Mn2ZnAs2 (P-3m1) | DFT-PBEsol | spin moment of Mn: 2.85 μB
alpha-Bi₂Te₃ | HSEsol | volume: 33.9 Å³ per atom [expt.: volume = 33.87 Å³/atom (diffraction)]
hexagonal La₂O₃ (#164) | DFT-r2SCAN | cohesive energy: 6.95 eV per atom [expt.: cohesive energy = 7.03 eV per atom (with the zero-point motion left in, extrapolated to 0 K, from enthalpies of formation and atomisation)]
Ir₂S₃ (#60) | DFT (LDA) | theoretical least direct gap: 0.87 eV
α-Sb₅O₇I, structure relaxed with r2SCAN+rVV10 | DD-RSH-CAM with spin-orbit coupling | theoretical band gap: 3.97 eV [expt.: optical gap = 3.3 eV (2MC, single crystal, 298 K, optical absorption edge)]
Cs₃Cu₂I₅ (#62) | BEEF-vdW | volume: 47.3 Å³ per atom [expt.: volume = 42.57 Å³/atom (diffraction)]
Be3Mn4Si3O12S (P-43n) | DFT-PBEsol | elastic constant C33: 161 GPa | elastic constant C44: 50.9 GPa | elastic constant C66: 50.9 GPa
HoIr (#221) | LAK (remark: 4f moments left out) | spin moment of Ir: 0.56 μB
TmFeO₃ (#62) | r2SCAN+D3 | lattice constant a: 5.550 Å | lattice constant b: 7.518 Å | lattice constant c: 5.175 Å [expt.: a = 5.576, b = 7.584, c = 5.251 Å (diffraction, on the paper's own axes)]
cubic Laves phase GdIr₂ | DFT-PBEsol | spin moment of Gd: 6.97 μB
olivine Co₂SiO₄ | DFT-r2SCAN | cohesive energy: 5.54 eV per atom
Li₂TiGeO₅ (#129) | r2SCAN0 | energy of formation: -2.58 eV per atom
L21 Ru₂VGe | SCAN | lattice constant a: 5.963 Å
ilmenite-type CoTiO₃ | DFT (LDA) | volume: 9.0 Å³ per atom [expt.: volume = 10.27 Å³/atom (diffraction)]
ThSi2-type BaGe₂ (#141) | DFT-r2SCAN | energy of formation: -0.58 eV per atom
GdFeO3-type YTiO₃ | PBE+D3 | energy of formation: -3.28 eV per atom